First-principles data

Within GGA-PBEsol, the (10-11) surface of 3R-CaSi2 (space group R-3m) (12.9 Å film) is found to have an average nearest-neighbor distance of 2.580 angstrom, a vertical distance between the film's topmost and bottommost nuclei of 10.56 angstrom and a smallest interatomic separation of 2.352 angstrom.
The (001) surface of ScGaO3 (space group C2/m) (17.6 Å film) was studied in DFT-LDA, where its conduction band minimum below the vacuum level equals 4.60 eV.
Within optB88-vdW, a 2D slab of rhombohedral GeSe (1 monolayer) (remark: doubtful) is found to have an ionization energy of 6.15 eV. Measurements on GeSe (orthorhombic (GeS-type, Pnma)) find an ionisation energy of 5.47 eV (photoemission).
A (001)-oriented surface of Ni₃Sn₄ (space group C2/m) (15.3 Å thick film) was studied in GGA-PBE, where its γ_surf equals 0.85 J/m².